DFT results

| formula | symmetry | theory | shear modulus [GPa] | Young's modulus [GPa] | Poisson ratio | density [g/cm³] | hydrostatic bulk modulus [GPa] | universal anisotropy index | experiment |
|---|---|---|---|---|---|---|---|---|---|
| Ge$_6$Nb$_2$Ta | C222 | r2SCAN meta-GGA | 117 | 282 | 0.20 | 9.19 | 156 | 0.10 | - |
| beryllium diphosphide | P4$_1$2$_1$2 | r2SCAN meta-GGA | 65.9 | 158 | 0.20 | 2.39 | 87.3 | 0.21 | BeP2 (phase not stated): density 2.49 g/cm³ |
| zirconium titanate | P2$_1$2$_1$2 | r2SCAN meta-GGA | 81.7 | 217 | 0.33 | 4.95 | 207 | 0.34 | ZrTiO4 (alloy, Pbcn): Young's modulus 161 GPa (impulse excitation on ceramics of several porosities); ZrTiO4 (columbite-type (alpha-PbO2), disordered cations, Pbcn): bulk modulus 144 GPa (ceramic, 300 K, high-pressure x-ray diffraction); ZrTiO4 (orthorhombic, Pbcn): density 5.06 g/cm³ |
| Ba$_3$Pt$_2$Sr | C2/m | r²SCAN+rVV10 | 7.1 | 18.6 | 0.31 | 5.76 | 15.2 | 1.6 | - |